crystal; space group; case; measured; method; result
ZnWF6; R-3, #148; -; -; MACE-MPA-0 (machine-learned potential); lowest optical-branch frequency at the BZ center (negative for an imaginary mode) 82.80 1/cm
Ti2AlC; R-3m, #166; ε_biax = -0.5% in the (11-20) plane; -; PET-OMat-S (machine-learned potential); lowest optical-branch frequency at the BZ center (negative for an imaginary mode) 180.1 1/cm
chalcopyrite CuInSe2; I-42d; +1.6% uniaxial strain along [110]; "unstrained CuInSe2 (I-42d): thermal conductivity = 0.086 W/(cm K) (273 K); unstrained CuInSe2 (chalcopyrite, I-42d): thermal conductivity = 3.7 W/(m K) (300 K)"; PBEsol; "lowest optical-branch frequency at the BZ center (negative for an imaginary mode) 56.45 1/cm; directionally averaged lattice thermal conductivity κL at 300 K 7.520 W/m-K; κ_lat ⊥ c at 300 K 7.512 W/m-K; c-axis lattice thermal conductivity at 300 K 7.535 W/m-K; directionally averaged lattice thermal conductivity at 300 K without isotope scattering 7.577 W/m-K"
BeZn2Se3; Imm2, #44; in the BeZn2S3 lattice; unstrained BeZn2Se3 (alloy, F-43m): refractive index = 2.4187 (ellipsometry in the visible); BLYP+U; "lowest optical-branch frequency at the BZ center (negative for an imaginary mode) 63.59 1/cm; average high-frequency dielectric constant 6.555; orientationally averaged refractive index in the long-wavelength limit 2.560"
HfIrPtAu; Pmmm, #47; -; -; optB88-vdW; lowest optical-branch frequency at the BZ center (negative for an imaginary mode) 93.26 1/cm
SrAlF6; Fm-3m, #225; in the CaAlF6 lattice; -; HSEsol; lowest optical-branch frequency at the BZ center (negative for an imaginary mode) -99.74 1/cm
ordered Rb0.5Na0.5O3; C2/m, #12; -; -; PBEsol; lowest optical-branch frequency at the BZ center (negative for an imaginary mode) -84.43 1/cm
Ni2Cu3; P-3m1; -; -; PBEsol; lowest optical-branch frequency at the BZ center (negative for an imaginary mode) 86.20 1/cm